Computed values

crystal	symmetry	system	theory	remark	result	measured
tetragonal AgInSn	P4mm, #99	under 4 GPa	r²SCAN	-	D(E) averaged from about 0.2 eV below to about 0.2 eV above E_F 0.368 states/eV per atom	-
rhombohedral CoSnO3 (cobalt metastannate)	R-3, #148	-3% [0001] uniaxial strain	LDA	-	D(E) averaged from about 0.2 eV below to about 0.2 eV above E_F 0.904 states/eV per atom; electron spin polarization in an energy window around E_F -99.71 %; highest spin moment of any atom 2.540 μB	-
tetragonal WFe2Ni	P4/mmm, #123	under biaxial strain of +0.8% in the (001) plane	PBEsol+SOC	-	D(E) averaged from about 0.2 eV below to about 0.2 eV above E_F 0.914 states/eV per atom; highest spin moment of any atom 0.986 μB; maximum absolute site-resolved orbital moment m_orb 0.035 μB	-
PtNi2	P-3m1	-	WC	-	D(E) averaged from about 0.2 eV below to about 0.2 eV above E_F 1.563 states/eV per atom; mean Fermi speed 2.879 10⁵ m/s; electron spin polarization in an energy window around E_F -75.90 %; highest spin moment of any atom 0.765 μB	-
trigonal Ta2Ru	P-3m1, #164	-	PBEsol+SOC	-	D(E) averaged from about 0.2 eV below to about 0.2 eV above E_F 0.425 states/eV per atom	-
tetragonal ScPt3Ge	P4mm, #99	at the lattice parameters of YPt3Ge	r2SCAN+rVV10	-	D(E) averaged from about 0.2 eV below to about 0.2 eV above E_F 0.375 states/eV per atom	-
cubic NbSn	Pm-3m, #221	-	GGA-PBEsol	-	D(E) averaged from about 0.2 eV below to about 0.2 eV above E_F 0.848 states/eV per atom; mean Fermi speed 4.660 10⁵ m/s; ΔE (vs. I4/mmm phase) 113.5 meV per atom	-
orthorhombic PtGe3Ni2Si3	Amm2, #38	under 12 GPa	r²SCAN	doubtful	D(E) averaged from about 0.2 eV below to about 0.2 eV above E_F 0.357 states/eV per atom	-
orthorhombic Y2MnCuSi4	Amm2, #38	at the lattice parameters of La2MnCuSi4	MS-B86bl	-	D(E) averaged from about 0.2 eV below to about 0.2 eV above E_F 0.415 states/eV per atom; electron spin polarization in an energy window around E_F -23.97 %; highest spin moment of any atom 2.240 μB	-
tetragonal SrPtGa2Si	I4mm, #107	-	HSE06	-	D(E) averaged from about 0.2 eV below to about 0.2 eV above E_F 0.316 states/eV per atom	-
V2Ru3Ir3	R-3m	+5.4% shear strain between [0001] and [11-20]	r²SCAN	-	D(E) averaged from about 0.2 eV below to about 0.2 eV above E_F 0.752 states/eV per atom; energy relative to the unstrained structure 19.77 meV per atom; shearing stress 8.698 GPa	-
tetragonal YGaSnSi	P4/mmm, #123	-	r²SCAN	-	D(E) averaged from about 0.2 eV below to about 0.2 eV above E_F 0.366 states/eV per atom	-
hexagonal ZrS2 (zirconium disulfide)	P63/mmc, #194	-	LDA	-	D(E) averaged from about 0.2 eV below to about 0.2 eV above E_F 0.283 states/eV per atom	-
tetragonal Bi2MnAlO6	P4/mmm, #123	-	PBEsol+SOC	-	D(E) averaged from about 0.2 eV below to about 0.2 eV above E_F 0.329 states/eV per atom; highest spin moment of any atom 3.204 μB; maximum absolute site-resolved orbital moment m_orb 0.031 μB	-
orthorhombic SrGd2NiO5	Immm, #71	at the lattice parameters of BaGd2NiO5	GGA-PBEsol	-	D(E) averaged from about 0.2 eV below to about 0.2 eV above E_F 0.291 states/eV per atom; electron spin polarization in an energy window around E_F -62.08 %; highest spin moment of any atom 6.771 μB	-
tetragonal Ba2Au4InSi3	P-4m2, #115	-	GGA-PBEsol	-	D(E) averaged from about 0.2 eV below to about 0.2 eV above E_F 0.458 states/eV per atom; isotropic shear modulus μ (Hill approximation) 35.25 GPa; Hill-averaged Young's modulus 93.02 GPa; elastic tensor component C11 130.6 GPa; elastic tensor component C12 54.52 GPa; elastic tensor component C13 70.11 GPa	-
cubic Pd2CuSn	Fm-3m, #225	under 4 GPa	optB88-vdW	-	D(E) averaged from about 0.2 eV below to about 0.2 eV above E_F 0.384 states/eV per atom; mean Fermi speed 9.182 10⁵ m/s	-
KAc2OsSe6	Fm-3m	-	r2SCAN+SOC	-	D(E) averaged from about 0.2 eV below to about 0.2 eV above E_F 0.393 states/eV per atom; highest spin moment of any atom 1.705 μB; maximum absolute site-resolved orbital moment m_orb 0.116 μB	-
triclinic MnAu2Ag6	P-1, #2	-	GGA-PBEsol	-	D(E) averaged from about 0.2 eV below to about 0.2 eV above E_F 0.350 states/eV per atom; electron spin polarization in an energy window around E_F -19.67 %; highest spin moment of any atom 4.086 μB	-
CsCl-type TiCo	-	-	GGA-PBEsol	-	D(E) averaged from about 0.2 eV below to about 0.2 eV above E_F 1.115 states/eV per atom; mean Fermi speed 3.164 10⁵ m/s; electron spin polarization in an energy window around E_F 13.56 %; isotropic shear modulus μ (Hill approximation) 52.61 GPa; Hill-averaged Young's modulus 143.6 GPa; elastic tensor component C11 228.0 GPa	shear modulus 54 GPa, Young's modulus 143 GPa, C11 203 GPa (rectangular parallelepiped resonance)
orthorhombic Ta5Ru	Cmmm, #65	applied [010]–[100] shear of +4.5%	HSE06	-	D(E) averaged from about 0.2 eV below to about 0.2 eV above E_F 0.591 states/eV per atom; energy relative to the unstrained structure 7.071 meV per atom; shearing stress 3.305 GPa	-
orthorhombic TaRh	Cmmm, #65	-	SOGGA	doubtful: the average over energy may be far from the value at the Fermi level itself, and can even change the other way	D(E) averaged from about 0.2 eV below to about 0.2 eV above E_F 0.812 states/eV per atom	-
orthorhombic Ag7In	Pmmm, #47	at the lattice parameters of Ag7Al	HSE12s	-	D(E) averaged from about 0.2 eV below to about 0.2 eV above E_F 0.226 states/eV per atom	-
rhombohedral Nb2Co3Cu	R-3m, #166	under biaxial strain of +1% in the (10-10) plane	HSE06	-	D(E) averaged from about 0.2 eV below to about 0.2 eV above E_F 0.570 states/eV per atom; energy relative to the unstrained structure 3.421 meV per atom; half-trace of the in-plane stress tensor (compression negative) 4.325 GPa	-
hexagonal Mo2AlN	P63/mmc, #194	-	r2SCAN+rVV10	-	D(E) averaged from about 0.2 eV below to about 0.2 eV above E_F 0.652 states/eV per atom	-
B2 NiZn	-	-	LDA	-	D(E) averaged from about 0.2 eV below to about 0.2 eV above E_F 0.558 states/eV per atom; mean Fermi speed 4.946 10⁵ m/s	-
rhombohedral Ti2Pt3Rh3	R-3m, #166	at the lattice parameters of Ti2Zn3Rh3	rMS-RPBEl	-	D(E) averaged from about 0.2 eV below to about 0.2 eV above E_F 0.497 states/eV per atom	-
tetragonal MgZrZn	P4/nmm, #129	at the lattice parameters of MgZrAg	GGA-PBEsol	-	D(E) averaged from about 0.2 eV below to about 0.2 eV above E_F 0.693 states/eV per atom; isotropic shear modulus μ (Hill approximation) 27.29 GPa; Hill-averaged Young's modulus 69.64 GPa; elastic tensor component C11 75.93 GPa; elastic tensor component C12 23.66 GPa; elastic tensor component C13 52.59 GPa	-
triclinic CaScMg4Cu4	P-1, #2	-	HSE06	-	D(E) averaged from about 0.2 eV below to about 0.2 eV above E_F 0.467 states/eV per atom	-
monoclinic BaCaMn4Bi4	Pm, #6	-	r²SCAN	not the ground state	D(E) averaged from about 0.2 eV below to about 0.2 eV above E_F 0.354 states/eV per atom; electron spin polarization in an energy window around E_F 39.90 %; highest spin moment of any atom 4.379 μB	-
tetragonal Co3Pd5	P4/mmm, #123	-	LDA	-	D(E) averaged from about 0.2 eV below to about 0.2 eV above E_F 1.081 states/eV per atom; electron spin polarization in an energy window around E_F -69.16 %; highest spin moment of any atom 1.958 μB	-
tetragonal ZnInN	P4/nmm, #129	-	revTPSS	-	D(E) averaged from about 0.2 eV below to about 0.2 eV above E_F 0.340 states/eV per atom	-